At the r2SCAN level, monoclinic TlScCl2F4 (space group C2/m, monoclinic) shows a formation energy of -2.6 eV/atom.

At the MACE-MPA-0 (machine-learned potential) level, orthorhombic Pt2Pd (space group Fmmm, orthorhombic) shows a volume of 16 Å³/atom.

At the PBEsol level, tetragonal KCoO2 (space group P4/nmm, tetragonal) (remark: not the ground state) shows a largest spin moment on one atom of 2.667 μB.

Experimentally, YAg2In (Fm-3m) has a volume of 20.66 Å³/atom (diffraction). At the r2SCAN level, tetragonal YAg2In (space group I4/mmm, tetragonal) shows a volume of 21 Å³/atom.